DFT results

Crystal & Space group & System & Theory & Remark & Result \\
\hline
HgIn$_4$SeTe$_2$ (100) & P2/m & - & r2SCAN+rVV10 & perhaps lowered by a distortion & surface energy 0.56 J/m2 \\
Ni$_{23}$Y$_6$ & R3m & - & DFT (r2SCAN) & the magnetic order is undecided & net magnetic moment 0.24 μB/atom \\
AlBaHfLaO$_6$ & F-43m & - & DFT (r2SCAN) & - & net magnetic moment 0.00 μB/atom \\
B$_4$CaFe$_2$ & Immm & - & DFT (r2SCAN) & - & density 4.51 g/cm³; energy above competing phases 219 meV/atom; cohesive energy 5.29 eV/atom; states at Fermi level 0.28 per eV per atom \\
Mo$_2$O$_4$Rb & C2/c & - & DFT (r2SCAN) & - & formation energy -2.05 eV/atom \\
C$_3$NbV$_5$ (10-1) & C2/m & - & DFT (r2SCAN) & - & work function 3.34 eV \\
C$_3$PtZr$_4$ & P6$_3$/mmc & - & DFT (r2SCAN) & - & bulk modulus 203 GPa \\
BeF$_4$Sr & I4$_1$/a & - & DFT (r2SCAN) & - & formation energy -3.91 eV/atom \\
CYb$_2$ & P-3m1 & - & DFT (r2SCAN) & the magnetic order is undecided & largest atomic moment 0.38 μB; magnetisation 0.00 T; size of the spin polarisation at Fermi level 0.00 %; lead of parallel spins over the best other order -1 meV per magnetic atom \\
La$_3$N$_{11}$Si$_6$ & P4bm & - & PBEsol ΔSCF, scaled to measurement & - & estimated energy of Ce³⁺'s lowest 4f-5d absorption 2.67 eV \\
Cu$_2$Ir$_{13}$O$_{30}$ & Pm & - & DFT (r2SCAN) & the magnetic order is undecided & net magnetic moment 0.02 μB/atom \\
CdHgO$_2$ & C2/m & - & HSE06+D3 & - & theoretical band gap 2.06 eV \\
GeMoSi & P4/nmm & - & DFT (r2SCAN) & - & bulk modulus 185 GPa \\
AgBi5Ta4O18 & Pmc21 & - & hybrid DFT (HSE06) & - & formation energy -2.01 eV/atom \\
B$_2$O$_4$Zn & R-3 & - & r2SCAN+rVV10 & - & formation energy -2.31 eV/atom \\
Ga$_2$Ge$_3$TeZr$_3$ & Pmmn & - & DFT (r2SCAN) & - & net magnetic moment 0.00 μB/atom \\
O$_4$SiSn & I4$_1$md & - & DD-RSH-CAM with spin-orbit coupling & - & theoretical excess of the least direct gap over the band gap by DD-RSH-CAM 0.00 eV \\
HfLi$_2$LuN$_3$ & R3m & - & hybrid DFT (HSE06) & - & theoretical least direct gap 3.00 eV; theoretical band gap with spin-orbit coupling 2.33 eV \\
LiS$_4$TlZn$_2$ & I-42m & - & r2SCAN+rVV10 & - & volume 21.1 Å³/atom \\
Si$_6$W$_5$ (105) & I4/mmm & - & DFT (r2SCAN) & - & surface energy 2.64 J/m2 \\
Mn$_2$Ni$_{11}$O$_{13}$ & P-1 & - & r2SCAN+U & - & largest atomic moment 4.17 μB; lead of parallel spins over the best other order -102 meV per magnetic atom \\
Ba$_4$Cu$_4$La$_2$O$_{17}$Ta$_2$ & P4/mmm & - & DFT (r2SCAN) & - & mass that the first step gives off as O2 0.9 % \\
MnSb$_2$Sn & I-42d & - & HSE06+D3 & - & theoretical band gap 1.19 eV \\
PtSrZn & P6$_3$/mmc & - & DFT (r2SCAN) & - & shear modulus 26 GPa; Young's modulus 68 GPa \\
DyIn3O6 & I212121 & - & the study of doping limits (r2SCAN, against HSE06's band edges) & - & p-type doping limit above the valence-band top 1.06 eV \\
B$_2$C$_5$V$_2$W$_4$ (10-11) & P-6m2 & - & DFT (r2SCAN) & - & surface energy 3.28 J/m2 \\
Ba$_3$O$_{10}$RuSn$_2$Sr (010) & Cmmm & - & DFT (r2SCAN) & - & work function 2.54 eV \\
CNb$_3$Si & Cmcm & - & DFT (r2SCAN) & - & shear modulus 124 GPa; Young's modulus 316 GPa \\
Cs3Sc2H9 & R-3c & - & DFT (r2SCAN) & - & net magnetic moment 0.00 μB/atom \\
AsGdO$_4$ & I4$_1$/a & ion: H, by: interstitial, directions: 1 & a search for hops corrected in HSE06 (with a learned potential, which alone relaxed some or all structures) & - & migration barrier for interstitial H along the easiest path, by HSE06 0.29 eV \\
CGe$_2$Mo$_2$ & P6$_3$/mmc & - & DFT (r2SCAN) & - & density 7.90 g/cm³; cohesive energy 5.33 eV/atom; states at Fermi level 0.427 per eV per atom \\
Na$_3$O$_6$SbSr$_2$ & Fddd & - & hybrid DFT (HSE06) & - & theoretical band gap 4.35 eV \\